Computed values

According to r2SCAN, cubic Mg2Si has an electronic permittivity of 12.72, a lowest optical vibration at Γ of 266 cm⁻¹ and a highest vibration at Γ, with the longitudinal shift of 355 cm⁻¹. Experiment gives Mg2Si (Fm-3m) an electronic permittivity of 13.3 (300 K, quoted from Madelung's handbook).

According to r²SCANh, CuGaTeS in Cc has an electronic permittivity of 8.43, a lowest optical vibration at Γ of 70 cm⁻¹ and a highest vibration at Γ, with the longitudinal shift of 358 cm⁻¹.

According to HSE06, Ba3SiO5 in I4/mcm, tetragonal has an electronic permittivity of 3.38.

At the HSEsol level, chalcopyrite BeSnAs2 in I-42d shows an electronic permittivity of 10.89, a lowest optical vibration at Γ of 83 cm⁻¹ and a highest vibration at Γ, with the longitudinal shift of 554 cm⁻¹.

At the r2SCAN level, ordered Mg0.75Zn0.25S in P-43m, cubic shows an electronic permittivity of 4.13, a lowest optical vibration at Γ of 110 cm⁻¹, a highest vibration at Γ, with the longitudinal shift of 425 cm⁻¹ and a mean frequency of the polar vibrations of 312 cm⁻¹.

At the PBE0 level, gamma-Na2ZrF6 shows an electronic permittivity of 1.99, a lowest optical vibration at Γ of 33 cm⁻¹ and a highest vibration at Γ, with the longitudinal shift of 609 cm⁻¹.

According to B3LYP, NaAlTe2 in I4/mcm, tetragonal has an electronic permittivity of 5.88, a lowest optical vibration at Γ of -37 cm⁻¹ and a highest vibration at Γ, with the longitudinal shift of 342 cm⁻¹.

According to HSE06, on the structure from r²SCAN+rVV10, Ba3NbO6 in P1, triclinic has an electronic permittivity of 4.22.

According to r²SCANh, CaTa2O6 in Pnma has an electronic permittivity of 4.33, a lowest optical vibration at Γ of 49 cm⁻¹ and a highest vibration at Γ, with the longitudinal shift of 921 cm⁻¹.

According to r2SCAN, NbCoSn half-Heusler has an electronic permittivity of 21.96, a lowest optical vibration at Γ of 210 cm⁻¹, a highest vibration at Γ, with the longitudinal shift of 316 cm⁻¹ and a mean frequency of the polar vibrations of 251 cm⁻¹.

At the r²SCANh level, Ba3ZnO4 in Pnma, orthorhombic shows an electronic permittivity of 4.04, a lowest optical vibration at Γ of 22 cm⁻¹ and a highest vibration at Γ, with the longitudinal shift of 554 cm⁻¹.

According to r2SCAN, ScInSe2 in R-3m, rhombohedral has an electronic permittivity of 10.78.

According to r2SCAN, Na2Zr(OH)6 in R3, rhombohedral has an electronic permittivity of 2.70.

At the HSE06 level, wolframite-type ScNbO4 shows an electronic permittivity of 4.57, a lowest optical vibration at Γ of 141 cm⁻¹ and a highest vibration at Γ, with the longitudinal shift of 868 cm⁻¹.

At the r²SCAN0 level, Ba3Y2O6 in I4/mmm, tetragonal shows an electronic permittivity of 3.50, a lowest optical vibration at Γ of 43 cm⁻¹ and a highest vibration at Γ, with the longitudinal shift of 668 cm⁻¹.

According to r²SCANh, Zn3TeSe2 in Cc, monoclinic has an electronic permittivity of 6.56, a lowest optical vibration at Γ of 51 cm⁻¹ and a highest vibration at Γ, with the longitudinal shift of 241 cm⁻¹.